Calculated properties

Within PBEsol+D3(BJ), C at the N position (C_N) (site 2 of 4) in alpha-Si3N4 (substituted fraction x = 1/16) (remark: doubtful: it includes the strain energy of another functional's geometry) is found to have a substitution energy of 3.92 eV.
Within PW91, a (0001) film of Re3Ni (about 9 Å thick, with Co for the outermost Ni) is found to have a density of states within about 0.2 eV of the Fermi level of 0.987 states/eV per atom, a spin polarisation near the Fermi level of -27.13 % and a largest spin moment on one atom of 0.629 μB.
CsCl-type ScRu was studied in DFT-PBEsol, where its bulk modulus equals 156 GPa.
Within DFT (r2SCAN), Sc8Al7Au [I4/mmm] (close pair) (remark: doubtful) is found to have an interaction energy of the pair (negative for attraction) of -0.302 eV.
A neutral Al vacancy (next to 8 Al and 4 Ti) in Ti2WMoAl12 [I4/mmm] (32-atom cell) was studied in DFT-PBE, where its density of states within about 0.4 eV of the Fermi level equals 0.392 states/eV per atom.
Within DFT-PBEsol, Ta3WN4 [Imm2] is found to have a volume of 10.5 Å³ per atom.
In experiments on SnO2 (P42/mnm), the electron affinity is 4.8 eV. Within DFT-PBEsol, the (001) surface of rutile SnO2 [P42/mnm] (4.8 Å film) is found to have an electron affinity of 5.76 eV.
Within DFT (r2SCAN), Ga4AsSb3 [Cm] is found to have a shortest distance between two atoms of 2.467 Å.
Within PET-OMat-S (machine-learned potential), MnCo6Pt [P4/mmm] is found to have an energy of formation of 0.02 eV per atom.
B at the Si position (B_Si) (site 2 of 2) in YSi2NbO8 [I-4] (substituted fraction x = 1/4) was studied in DFT-PBE, where its net spin moment of the cell equals 1 μB and its largest spin moment on one atom equals 0.133 μB.
Within PBE+D3(BJ), a 2D slab of MoSeTe [Cm] (layer number N = 1) is found to have a calculated band gap of 1.32 eV.
Within revPBE, the (11-20) surface of Ta2BP [R-3m] (5.0 Å thick layer) is found to have a work function of 4.20 eV.
Within LAK, Ba2MnCoO6 [P-3m1] (remark: doubtful: it includes the strain energy of another functional's geometry) is found to have an energy of mixing from BaCoO3 and BaMnO3 in the P63/mmc structure of 19.60 meV/atom.
Sc4AlInN6 [C2] was studied in DFT-PBE, where its static permittivity equals 53.4.
Within DFT-PBEsol, the (100) surface of FeSeS [Pmn21] (6.9 Å thick layer) (remark: doubtful) is found to have a mean distance to the nearest neighbour of 2.154 Å, a distance between the film's outermost nuclei of 5.406 Å and a shortest distance between two atoms of 2.073 Å.
Within DFT (LDA), a 2D slab of AlTaTe4 [P2/m] (layer number N = 1) (remark: doubtful: it includes the strain energy of another functional's geometry) is found to have an energy of formation of -0.20 eV per atom.
Within DFT-PBEsol, In2GaP3 [Cmc21] is found to have a volume of 23.6 Å³ per atom.
Al substituting for In in zinc-blende InAs [F-43m] (1 in 16) was studied in SevenNet-0 (machine-learned potential), where its substitution energy equals -0.56 eV.
The (11-20) surface of NbMoN2 [P-6m2] (8.8 Å thick layer) was studied in DFT-PBEsol, where its surface energy equals 1.95 J/m².
Neutral As on the Bi site (As_Bi) in InGaAsBi [R3m] (28-site supercell) was studied in B3LYP, where its calculated widest gap near the Fermi level equals 0.794 eV and its calculated gap between filled and empty levels equals 0.794 eV.
In3P2As [Pm] was studied in GFN1-xTB (tight binding), where its shear modulus (Hill average) equals 20.42 GPa and its Young's modulus (Hill average) equals 55.25 GPa.
Within DFT (r2SCAN), a 2D slab of BiSb3S3Te3 [Cm] (2 monolayers) (remark: doubtful) is found to have an electron affinity of 4.81 eV.
Within SevenNet-l3i5 (machine-learned potential), the (0001) surface of Mn3Sn [P63/mmc] (8.5 Å film) is found to have a surface energy of 1.25 J/m².
Experiment gives AlN (P63mc) a volume of 10.43 Å³/atom (diffraction). Within DFT-PBEsol, zinc-blende AlN is found to have a volume of 10.5 Å³ per atom.
Hf at the Sc position (Hf_Sc) in C15 ScAl2 [Fd-3m] (substituted fraction x = 1/8) was studied in DFT-PBE, where its density of states within about 0.4 eV of the Fermi level equals 0.508 states/eV per atom.
Experimentally, Bi2Te3 (R-3m) has an electron affinity of 5.2 eV. Within HSE06@PBE, a sheet of Bi2Te3 [R-3m] (1 layer) is found to have an electron affinity of 4.12 eV.
The (100) surface of Cs2Se3 [Cmc21] (16.2 Å thick layer) was studied in PET-OMAD-S (machine-learned potential), where its surface energy equals 0.17 J/m².
Hg at the In position (Hg_In) (next to 3 As and 1 P) in InGaPAs [P3m1] (substituted fraction x = 1/8) was studied in MACE-MPA-0 (machine-learned potential), where its substitution energy equals 0.84 eV.
Within PET-OMAD-S+D3(BJ) (machine-learned potential), Al2Ga2Te2SeS [P3m1] is found to have a shear modulus (Hill average) of 19.18 GPa, a Young's modulus (Hill average) of 48.84 GPa, an elastic constant C11 of 82.21 GPa, an elastic constant C12 of 24.76 GPa, an elastic constant C13 of 15.30 GPa and an elastic constant C33 of 56.22 GPa.
RhAl3 [Pm-3m] was studied in WC, where its density of states within about 0.2 eV of the Fermi level equals 0.313 states/eV per atom and its mean Fermi velocity equals 6.161 10⁵ m/s.
Ge at the Sn position (Ge_Sn) (3-fold site) in MgAu2PbSn2 [R3m] (Ge doping level: 25%) was studied in DFT (LDA), where its density of states within about 0.4 eV of the Fermi level equals 0.391 states/eV per atom.
Within DFT (r2SCAN), the (010) surface of SnMgO2 [P21/m] (7.0 Å film) is found to have an ionization potential of 4.74 eV.